According to B1WC, Cu2O2Sr [I41/amd] has a theoretical E_g^dir of 3.093 eV. In experiments on it, the band gap is 3.3 eV.